According to r2SCAN meta-GGA, Li2VNbO6 (R-3, rhombohedral) has a cell volume per atom of 9.8 Å³ per atom.

According to HSE06 hybrid DFT, a nanosheet of ReNbS2Te2 (under an in-plane biaxial strain of +1.2%) (remark: doubtful) has a valence band maximum below the vacuum level of 4.72 eV.

At the RPBE level, Ni6BSi2 (P-62m) (remark: doubtful: it includes the strain energy of another functional's geometry) shows a ΔH_f of -0.42 eV/atom.

At the DFT-LDA level, CoCu (P-6m2) (+1% uniaxial strain along [11-20]) shows an average DOS within approximately ±0.2 eV of the Fermi level of 1.037 states/eV per atom, an average Fermi velocity of 3.137 10⁵ m/s, a spin polarization P close to the Fermi level of -68.00 %, a maximum local spin moment of 1.550 μB, a strain energy E_s of 0.803 meV/atom and a σ (uniaxial, tension positive) of 2.083 GPa.

According to r2SCAN meta-GGA, PbSi5Ge4C2 (Cm) has an average DOS within approximately ±0.4 eV of the Fermi level of 0.088 states/eV per atom.

At the MACE-MPA-0 (machine-learned potential) level, ordered Si0.5Ge0.5 (Imm2, orthorhombic) (fixed SiSn cell) shows an incompressibility of 27 GPa.

At the PBE+U level, Eu3Ni2Si (Fd-3m, cubic) shows a ΔH_f of -0.08 eV/atom.

At the DFT (PBE) level, ZrVN2 (Pmmn) (on the lattice of ZrTiN2) shows an average DOS within approximately ±0.2 eV of the Fermi level of 0.576 states/eV per atom.

According to DFT (PBEsol), ordered Sc0.5In0.5N (Pm, monoclinic) (+1.5% [100] uniaxial strain) has a cell volume per atom of 12.0 Å³ per atom.

According to HSE06@PBE, rhombohedral sodium metaniobate (R3c, rhombohedral) has a calculated minimum direct energy gap of 4.683 eV. Measurements on NaNbO3 (Pbcm) find a smallest direct gap of 4.45 eV (295 K, spectroscopic ellipsometry).

At the DFT (PBE) level, InWO3 (Pm-3m, cubic) (initial structure: R3c) shows a cell volume per atom of 12.9 Å³ per atom.

At the WC level, AgCuS (Pnma) (+1.5% uniaxial strain along [010]) (remark: doubtful) shows a m_e* of 0.49 mₑ.

At the DFT (PBE) level, InAlO3 (R3c, rhombohedral) ((0001)-plane biaxial strain: +3%) shows a unit-cell parameter a of 5.355 Å, a lattice parameter c of 13.26 Å, a calculated density of 5.744 g/cm³, a mean distance to the closest neighbouring atom of 1.984 Å, a smallest first-neighbour distance of oxygen of 1.939 Å and a largest O–ligand distance in the first coordination shell of 2.327 Å.

According to HSE06@PBE, CaSrSn2O6 (P4/mmm) (at 8 GPa) has a calculated E_g of 4.00 eV.

According to DFT (PBEsol), antifluorite dipotassium telluride has a Voigt–Reuss–Hill shear modulus of 6.97 GPa, a VRH Young's modulus of 17.98 GPa, an elastic stiffness coefficient c11 of 24.07 GPa, an elastic stiffness coefficient c12 of 9.40 GPa and an elastic stiffness coefficient c44 of 6.73 GPa.

According to PBE0@PBE, Hg2ZnTe3 (C2, monoclinic) (+2% (100) biaxial strain, out-of-plane dimension fixed) has a calculated E_g of 1.52 eV.

According to DFT (PBE), ordered Cd0.5Hg0.5Co2O4 (F-43m, cubic) has a ΔH_f of -0.93 eV/atom.

According to DFT-LDA, ordered Ba0.5Sr0.5ZrO3 (P4/mmm, tetragonal) ((001)-plane biaxial strain: -1.5%) has a cell volume per atom of 13.6 Å³ per atom.

At the rSCAN level, PdCo3 (R-3m) (-2.25% biaxial strain in the (0001) plane) shows an average DOS within approximately ±0.2 eV of the Fermi level of 0.883 states/eV per atom, an average Fermi velocity of 3.590 10⁵ m/s, a spin polarization P close to the Fermi level of -67.36 % and a maximum local spin moment of 1.970 μB.

At the DFT (PBE) level, Co3NiSi8 (Cmmm, orthorhombic) (+3% [100] uniaxial strain) shows an average DOS within approximately ±0.4 eV of the Fermi level of 0.280 states/eV per atom, a strain energy E_s of 7.260 meV/atom and a σ (uniaxial, tension positive) of 6.119 GPa.

At the DFT (PBEsol) level, Ba2TiSnO6 (Fm-3m, cubic) (+2.4% (001) biaxial strain, out-of-plane dimension fixed) shows a static k value of 50.1.

At the DFT (PBEsol) level, Ti2CoCu (Pm, monoclinic) shows an average DOS within approximately ±0.2 eV of the Fermi level of 0.943 states/eV per atom and an average Fermi velocity of 2.310 10⁵ m/s.

At the GFN1-xTB (tight binding) level, Co3NiSi4 (R3, rhombohedral) shows a cell volume per atom of 11.7 Å³ per atom.

According to DFT (PBEsol), NaBiZr2O6 (R3, rhombohedral) ((10-10)-plane biaxial strain: +1%) has a static k value of 34.6.

At the PET-MAD-S 1.6 (machine-learned potential) level, Sc2AgTiN4 (P-6m2, hexagonal) shows a ΔH_f of -1.23 eV/atom.

According to MACE-MPA-0+D3(BJ) (machine-learned potential), InGa3Te4 (P3m1) (+1% biaxial strain in the (0001) plane) has a strain energy E_s of 1.558 meV/atom and a half-trace of the in-plane stress tensor (compression negative) of 0.800 GPa.

According to DFT (PBE), Cu3IBr2 (P-3m1, trigonal) has a calculated E_g of 0.00 eV.

According to DFT (PBEsol), α-CsPbI3 (Pm-3m) has a hole effective mass (harmonic mean over directions) of 0.109 mₑ.

According to DFT (PBEsol), Co2NiAg (P3m1, trigonal) (-1% [0001] uniaxial strain) has a calculated E_g of 0.00 eV.

At the MACE-MPA-0 (machine-learned potential) level, TcO2 (Fm-3m) shows a ΔH_f of -1.27 eV/atom. In the lab, TcO2 (P21/c) shows a formation enthalpy of -103.4 kcal/mol (298 K).

At the HSEsol level, SrSbFeMnO6 (R3, rhombohedral) shows a net spin moment of 0.80 μ_B/atom.

At the revTPSS level, PdPtSbAs (P3m1, trigonal) shows an average DOS within approximately ±0.2 eV of the Fermi level of 0.553 states/eV per atom and an average Fermi velocity of 6.113 10⁵ m/s.